formula  space group  system  method  calculated band gap [eV]  expt.
cerussite (PbCO3)  -  (010) facet, 7.7 Å film  HSE06@PBE  5.13  bulk PbCO3 (Pnma): band gap = 4.4 eV
monoclinic GaAlO3  Cc  (010) facet, 8.4 Å film  HSE06@PBE  4.92  GaAlO3 (alloy, R-3c): band gap = 6.45 eV (film, XPS energy-loss onset)
TiSi3O8  P3m1  -  PBEsol  4.26  -
orthorhombic ordered Hg0.2Zn0.8Se0.8Te0.2  Imm2  (100) facet, 8.4 Å film  PBE  1.13  -
InGa2N3  Cmc21  (100) surface, 14.9 Å film  HSE06@PBE  2.28  -
tetragonal CdZn2Te3  I-4m2  (100) facet, 4.4 Å film  HSE06@PBE  2.86  -
sinoite (Si2N2O)  -  (010) facet, 5.5 Å film  PBE0@PBE  4.81  -
wurtzite GaP  P63mc  (10-10) surface, 16.6 Å film  PBE+D3  1.42  GaP (P63mc): band gap = 2.19 eV (nanostructure, film, 10 K, photoluminescence excitation)